Compound & Space group & System & Theory & Remark & Calculated band gap [eV] & observed \\
\hline
anhydrite (CaSO4) & - & -1.6% [100] uniaxial strain & LC-ωPBE & - & 13.94 & - \\
wurtsalt ZnZrN2 & - & +3% (0001) biaxial strain & HSEsol & - & 3.15 & - \\
ordered Mg0.5Zn0.5Te & I-42d & -1% (110) biaxial strain & DFT-PBEsol & - & 1.78 & - \\
Mg6SeTe5 & R3 & - & DFT-HSE06 & - & 3.16 & - \\
Ti3Pt3Ge2C & I-4m2 & - & r2SCAN+rVV10 & - & 0.88 & - \\
ZnLaPtAu & R3m & fixed MgLaPtAu cell & DFT-r2SCAN & - & 0.00 & - \\
Ti4AgAl3 & I4/mmm & - & DFT-HSE06 & - & 0.00 & - \\
HfPb2GeO8 & Immm & - & TASK & - & 1.31 & - \\
hexagonal FeGe & P6/mmm & -1.2% [1-100] uniaxial strain & PBEsol+DMFT & - & 0.00 & unstrained FeGe (hexagonal kagome (CoSn type), P6/mmm): band gap 0 eV (metallic, no gap) \\
NbS2 & C2/m & - & HISS & - & 0.00 & NbS2 (2H, P63/mmc): band gap 0 eV (a metal, no gap) \\
CsYIn2Cl6 & R3 & - & DFT-r2SCAN & - & 3.87 & - \\
SiO2 & P6_322 & - & B1WC & - & 7.28 & SiO2 (quartz, P3121): band gap 9.0 eV (approximate) \\
CuGa2AsTe2 & I-4m2 & - & vdW-DF2 & - & 0.00 & - \\
Cs4GaI5 & I4 & - & DFT-HSE06 & - & 4.19 & - \\
MgCd3Se3Te & P3m1 & fixed MgZn3Se3Te cell & DFT-HSE06 & - & 1.36 & - \\
BaMg2Sb2O8 & R-3 & on the lattice of BaMg2As2O8 & DFT-HSE06 & - & 4.11 & - \\
zinc-blende GaN & - & - & HSE12s & - & 3.22 & band gap 3.3 eV (zincblende, low temperature) \\
ZnNiP & F-43m & - & DFT (LDA) & - & 0.00 & - \\
AgHg2GaSe4 & I-42m & - & DFT-r2SCAN & doubtful: the gap is so narrow that the bands may be crossed or inverted & 0.04 & - \\
NiAgIn4 & P4/mmm & at 1.5 gigapascals & HISS & - & 0.00 & - \\
Li2LaBiTe4 & P2/m & - & HISS+SOC & - & 1.25 & - \\
Hf3S2SeTe3 & R3 & - & DFT-HSE06 & doubtful & 0.32 & - \\
LiLa2C3O9F & P-6m2 & - & DFT-PBEsol & - & 3.66 & - \\
TaNO & C2/m & +2.4% (100) biaxial strain, out-of-plane dimension fixed & DD-r2SCANH & - & 3.32 & unstrained TaNO (C2/m): band gap 2.03 eV (powder, optical) \\
LuNbS3O & C2 & - & DD-RSH-CAM & - & 1.71 & - \\
Ca4ZnCdAs4 & Cm & - & PBEsol0 & - & 2.21 & - \\
Na4H2O2BrCl & Pm & -1% [010] uniaxial strain & DFT-HSE06 & - & 4.83 & - \\
PdGeS4 & P2/m & fixed PdGeSe4 cell & DFT-HSE06 & - & 1.05 & - \\
Al5PAsSb3 & R3m & - & HSE12+SOC & - & 1.09 & - \\
MgSc2Se & R-3m & - & optB86b-vdW & - & 0.00 & - \\
Mg2ZnO3 & P-6m2 & -1% (0001) biaxial strain & PBEsol+D3(BJ) & - & 2.04 & - \\
In3AsS3 & Cm & - & DFT-HSE06 & - & 1.16 & - \\